Computed values

antifluorite Be2C by r²SCAN+rVV10 -> bulk elastic modulus 208 GPa
1T-ZrS2 (P-3m1) by GGA-PBE (remark: the highest polar mode's) -> frequency of the q = 0 transverse optical mode 319 cm-1
Mg2Pb (Fm-3m) by revTPSS -> lattice constant a 6.851 Å [measured: a = 6.82 Å (fluorite type (C1))]
Ni3V2O8 (nickel vanadium oxide) (Cmce) by vdW-DF-cx -> elastic constant C33 226 GPa, elastic constant C44 59.3 GPa, elastic constant C66 64.2 GPa
Ba3V2O8 (barium vanadium oxide) (R-3m) by MS2 -> enthalpy of formation -3.0 eV/atom
Th3P4-type La3Te4 by HSE06 hybrid DFT -> volume 32 Å³ per atom [measured: volume 31.79 Å³/atom (diffraction)]
Cs2PdSe8 (I41/acd), on the r2SCAN+rVV10 structure by DD-RSH-CAM with r²SCAN's spin-orbit coupling -> calculated electronic band gap 2.6 eV
intermetallic Pd2Ga (Pnma) by GGA-PBEsol -> volume 14 Å³ per atom [measured: volume 14.43 Å³/atom (295 K, diffraction)]